Simulation summary

Measurements on CuFeO(PO4) (Pnma) find a volume of 10.77 Å³/atom (diffraction). Within r²SCAN+U, CuFeO(PO4) [Pnma] is found to have an average volume per atom of 10.9 Å³/atom. Within r2SCAN, TiV2C3 [P2_1/m] is found to have an average volume per atom of 9.3 Å³/atom. A (010)-oriented surface of Cs2ICl5 [P2_1/m] was studied in r2SCAN, where its surface energy per unit area equals 0.09 J/m2. Within r2SCAN, a (01-12)-oriented surface of Nd3ON2 [P-3m1] is found to have a surface energy per unit area of 1.14 J/m2. Within isotropic Eliashberg theory in PBEsol, Nb6InSi [F4_132] is found to have a Tc (isotropic Migdal–Eliashberg) of 25.2 K. Cs2Nd2(SeO3)(TeO3)I4 [Pm] was studied in HSE06, where its average volume per atom equals 29.0 Å³/atom. Within r2SCAN, C49 hafnium disilicide is found to have a total magnetic moment per atom of 0.00 μB per atom. Within r2SCAN, Ba12Hf6Zr5TiO36 [C2/m] is found to have a static dielectric constant ε0 of 63.5. NaBi4Mg2O4F9 [C2/c] was studied in r2SCAN, where its me* equals 0.67 m_0. Within r2SCAN, SrTaN2 [R-3m] is found to have a bulk modulus B of 197 GPa. Experimentally, Co2(TeO3)F2 (Pnma) has a volume of 12.46 Å³/atom (293 K, diffraction). Co2(TeO3)F2 [Pnma] was studied in r²SCAN+U, where its average volume per atom equals 12.6 Å³/atom. Within r2SCAN, zincblende magnesium selenide (temperature: 300) is found to have a r2SCAN Boltzmann-transport lattice thermal conductivity κl along the best-conducting direction at 300 K of 26.88 W/m·K, a r2SCAN-BTE orientationally averaged lattice thermal conductivity at 300 K in the isotopically pure limit of 29.84 W/m·K, a proportion of heat-carrying phonon scattering due to four-phonon interactions in an r2SCAN BTE calculation at 300 K of 15.8 %, a phonon mean free path at which the normalized cumulative κL reaches 0.5 (BTE with r2SCAN, T = 300 K) of 89.1 nm, a phononic thermal conductivity κph parallel to the crystallographic a axis at 300 K from the BTE at the r2SCAN level of 26.88 W/m·K and a κ_lat,b (300 K, BTE, r2SCAN) of 26.88 W/m·K. Mg2Pt3O8 [R3m] was studied in r2SCAN, where its phononic thermal conductivity κph parallel to the crystallographic a axis at 300 K from the BTE at the r2SCAN level equals 39.11 W/m·K, its κ_lat,b (300 K, BTE, r2SCAN) equals 39.11 W/m·K, its κph ∥ c (300 K, BTE, r2SCAN) equals 21.90 W/m·K, its phonon mean free path at which the normalized cumulative κL reaches 0.5 (BTE with r2SCAN, T = 300 K) equals 202.2 nm, its r2SCAN-BTE orientationally averaged lattice thermal conductivity at 300 K in the isotopically pure limit equals 33.83 W/m·K and its proportion of heat-carrying phonon scattering due to four-phonon interactions in an r2SCAN BTE calculation at 300 K equals 4.2 %. Within Boltzmann transport with scattering in proportion to the density of states (r²SCAN's bands fitted to HSE06's, with spin-orbit coupling), NaInBiSb3 [Pnma] (temperature: 600, bands: hse06, doping: 19) is found to have an n-type Seebeck coefficient S (10¹⁹ cm⁻³, 600 K, DOS-proportional scattering) of -212 uV/K and a thermoelectric power for 10¹⁹ holes/cm³ at 600 K in the DOS scattering model of 257 uV/K. HfTa7SbTeO25 [Amm2] was studied in HSE06, where its calculated band gap Eg equals 1.27 eV. Within Boltzmann equation in r²SCAN+rVV10, lepidocrocite-type vanadium(III) oxyhydroxide [Cmc2_1] (temperature: 300) is found to have a mean relative phonon linewidth at 300 K (dispersion-corrected r2SCAN) of 1.3 % and a Wigner coherence term as a fraction of the total lattice thermal conductivity at 300 K (r2SCAN, Boltzmann transport) of 1.03 %.